Simulation summary

We ran DFT-LDA on Cs2TiCl4Br2 (C2/m) (remark: doubtful: it includes the strain energy of another functional's geometry) and found that its formation energy from the elements is -1.97 eV per atom.
When CsCu2VS4 (Ama2) is calculated with PET-OMAD-S+D3(BJ) (machine-learned potential), the formation energy from the elements is -0.91 eV per atom.
We ran PBEsol+SOC on Cd2MnI5Cl (Cm) and found that its highest spin magnetic moment among all atomic sites is 4.358 Bohr magnetons and its largest orbital moment magnitude on any atom is 0.018 Bohr magnetons.
We ran HSE06 hybrid DFT on CaPb4Se3S2 (Cm) and found that its calculated energy gap is 1.48 eV.
When Ti4TaRh3 (P4/mmm) (on the lattice of Ti4TaCu3) is calculated with r2SCAN meta-GGA (remark: without LO-TO splitting), the highest Γ-point phonon frequency is 290 cm^-1.
We ran DFT (PBEsol) on CsNbS2 (P-6m2) (remark: without LO-TO splitting) and found that its highest Γ-point phonon frequency is 400 cm^-1.
We ran HSE06 hybrid DFT on SnPbGe2Te6 (P312) (-1% biaxial strain in the (0001) plane) and found that its calculated energy gap is 0.00 eV.
When SrMgZn2Ge2 (P-3m1) (-1.6% biaxial strain in the (0001) plane) is calculated with HSE06 hybrid DFT, the calculated energy gap is 0.00 eV.
We ran r2SCAN meta-GGA on MnAgZnIn (P4mm) and found that its cell volume per atom is 16.9 A^3/atom.
When Nb2Ti2GeSi (P4mm) is calculated with HSE06 hybrid DFT (remark: without LO-TO splitting), the highest Γ-point phonon frequency is 415 cm^-1.
We ran r2SCAN meta-GGA on WCoPt (Imm2) (+1% uniaxial strain along [010]) and found that its lowest ω_opt(Γ) (< 0 if imaginary) is 118.4 cm^-1.
We ran PET-OMAD-S (machine-learned potential) on Pb4CdSTe4 (R-3m) and found that its K0 is 45 GPa.
When C2Si3Ge5 (R3m) is calculated with PET-OMAD-S (machine-learned potential), the Voigt–Reuss–Hill shear modulus is 56.71 GPa, the Hill-averaged Young's modulus is 142.2 GPa, the elastic tensor component C11 is 163.3 GPa, the elastic tensor component C12 is 48.56 GPa, the elastic tensor component C13 is 57.48 GPa and the elastic tensor component C33 is 221.5 GPa.
When Cd4SnS5 (I4/mmm) (on the lattice of Pb4SnS5) is calculated with HSE06 hybrid DFT, the N(E) within ~0.2 eV of EF is 0.048 states/eV per atom.
We ran DFT (PBEsol) on LaSeCl (F-43m) (remark: doubtful) and found that its hole effective mass (harmonic mean over directions) is 0.829 m_e.
We ran HSE06 hybrid DFT on brookite TiO2 (Pbca) and found that its calculated minimum direct band gap is 3.912 eV. In experiments on it, the band gap is 3.0 eV (brookite).
We ran TM on CaSn2Te3 (P-3m1) and found that its formation energy from the elements is -0.74 eV per atom.
When LaTaO4 (Cmc21) (+2% uniaxial strain along [010]) is calculated with rev-vdW-DF2, the cell volume per atom is 13.8 A^3/atom. Experiment gives unstrained LaTaO4 (Cmc21) a volume of 13.70 Å³/atom (diffraction).
We ran DFT (PBEsol) on Sc2Ni5RhB4 (Cmmm) and found that its shear sound speed (polycrystalline) is 4.223 km/s and its θD^el is 637.1 K.
When TiSiC2 (P-4m2) is calculated with LDA (VWN) (remark: doubtful: the gap is so narrow that the bands may be inverted), the hole effective mass (harmonic mean over directions) is 0.761 m_e.
We ran HSE06 hybrid DFT on Ca2LaAl9 (R-3m) and found that its calculated energy gap is 0.00 eV.
When ZrS2 (I4/m) is calculated with HSE06 hybrid DFT, the calculated energy gap is 2.02 eV. Experiment gives ZrS2 (1T, P-3m1) a band gap of 1.7 eV.
When SnPbGe3Si3 (Pm) is calculated with HISS, the effective mass of electrons is 0.10 m_e.
We ran GAM on Sc2AlN3 (I4/mmm) (+0.75% uniaxial strain along [001]) and found that its lowest ω_opt(Γ) (< 0 if imaginary) is -62.85 cm^-1.
We ran BEEF-vdW on CaScPt2 (Amm2) and found that its cell volume per atom is 21.1 A^3/atom.
We ran vdW-DF3-opt1 on H5NI2 (Imm2) and found that its K0 is 13 GPa.
When SnGe2O6 (P-31m) is calculated with DFT (PBEsol), the elastic tensor component C33 is 299.4 GPa, the elastic tensor component C44 is 126.5 GPa, the Hill-averaged Poisson ratio is 0.271, the polycrystalline longitudinal sound velocity is 7.503 km/s, the shear sound speed (polycrystalline) is 4.206 km/s and the θD^el is 642.5 K.
When GaGeSb (P-3m1) is calculated with HSE06 hybrid DFT, the lowest ω_opt(Γ) (< 0 if imaginary) is 44.90 cm^-1.
When Au6LiAg (Cmmm) is calculated with r2SCAN meta-GGA, the cell volume per atom is 17.0 A^3/atom.
When NaAg4Br5 (I4/mmm) (-1.6% biaxial strain in the (001) plane) is calculated with DFT (PBEsol), the strain energy is 2.905 meV atom⁻¹ and the avg. in-plane stress (+ = tension) is -1.304 GPa.
When TiAl (Pnma) is calculated with r2SCAN meta-GGA, the cell length a is 5.236 angstrom, the cell parameter along the b axis is 4.494 angstrom, the c lattice constant is 5.456 angstrom, the ρ is 3.872 g/cc, the mean nearest-neighbor separation is 2.729 angstrom and the average distance from Ti to its 12 nearest neighbors is 2.853 angstrom. In experiments on TiAl (P4/mmm), the density is 3.9 g/cm³.
We ran r2SCAN+D3(BJ) on Ru2Si3 (I4/mmm) and found that its cell volume per atom is 12.7 A^3/atom. In experiments on Ru2Si3 (P-4c2), the volume is 13.47 Å³/atom (diffraction).